{"compound": "rhombohedral Nb3Mo3PbGe", "space_group": "R3, No. 146", "system": "ε_[0001] = +3%, uniaxial", "method": "DFT (r2SCAN)", "volume [Å³/atom]": 17.2}
{"compound": "tetragonal LiCdBN2", "space_group": "I-4m2, No. 119", "method": "DFT (LDA)", "remark": "without LO-TO splitting", "highest zone-center phonon frequency [cm-1]": 1720}
{"compound": "triclinic Pb4Sb6S13", "space_group": "P1, No. 1", "method": "r2SCAN+rVV10", "mean electron effective mass [m_e]": 0.37}
{"compound": "Pd5GeP", "space_group": "P4/mmm", "method": "vdW-DF3-opt2", "volume [Å³/atom]": 15.0}
{"compound": "tetragonal LaNiRhSn2", "space_group": "P4/nmm, No. 129", "system": "(001)-plane biaxial strain: -1.5%", "method": "DFT-PBEsol", "energy relative to the unstrained cell [meV/atom]": 4.364, "mean in-plane stress, positive in tension [GPa]": -2.324}
{"compound": "tetragonal Hf4MoGa", "space_group": "P4/mcc, No. 124", "method": "SevenNet-0 (machine-learned potential)", "lowest optical phonon at the zone centre (negative if imaginary) [cm⁻¹]": 51.95}
{"compound": "triclinic CH7F5N6O2S", "space_group": "P-1, No. 2", "method": "rVV10", "volume [Å³/atom]": 9.7, "experimental value": "volume = 10.11 Å³/atom (293 K, diffraction)"}
{"compound": "B2 HfRu", "space_group": "Pm-3m, No. 221", "system": "ε_[111] = +3%, uniaxial", "method": "DFT (r2SCAN)", "density of states within about 0.2 eV of the Fermi level [states/eV per atom]": 0.184, "mean Fermi velocity [10⁵ m/s]": 7.452, "energy relative to the unstrained cell [meV/atom]": 9.754, "uniaxial stress, positive in tension [GPa]": 6.192}
{"compound": "Sc3GeN", "space_group": "Pm-3m", "system": "at 12 GPa", "method": "HSE12", "volume [Å³/atom]": 15.0}
{"compound": "orthorhombic CaNiSi3", "space_group": "Cmmm, No. 65", "method": "DFT-PBEsol", "lowest optical phonon at the zone centre (negative if imaginary) [cm⁻¹]": 99.01}
{"compound": "Pt2Li", "space_group": "Fd-3m", "method": "DFT (r2SCAN)", "volume [Å³/atom]": 16.7, "experimental value": "volume = 18.29 Å³/atom (diffraction)"}
{"compound": "triclinic Rb2Al2Se3S", "space_group": "P1, No. 1", "system": "at 4 gigapascals", "method": "DD-RSH-CAM", "calculated band gap [eV]": 4.88}
{"compound": "rhombohedral CaBi2TiO6", "space_group": "R3, No. 146", "system": "at 8 gigapascals", "method": "DFT-PBEsol", "calculated smallest direct gap [eV]": 2.784}
{"compound": "monoclinic Li2GeO3", "space_group": "Cc, No. 9", "method": "hybrid DFT (HSE06)", "calculated smallest direct gap [eV]": 5.412, "experimental value": "Li2GeO3 (Cmc21): optical gap = 6.0 eV"}
{"compound": "orthorhombic WCrNi", "space_group": "Imma, No. 74", "system": "+2% (010) biaxial strain, out-of-plane dimension fixed", "method": "DFT (r2SCAN)", "density of states within about 0.2 eV of the Fermi level [states/eV per atom]": 1.153, "mean in-plane stress, positive in tension [GPa]": 11.81}
{"compound": "tetragonal CaCu4P2", "space_group": "P42/mnm, No. 136", "method": "PET-MAD-S 1.6 (machine-learned potential)", "formation energy [eV/atom]": -0.51}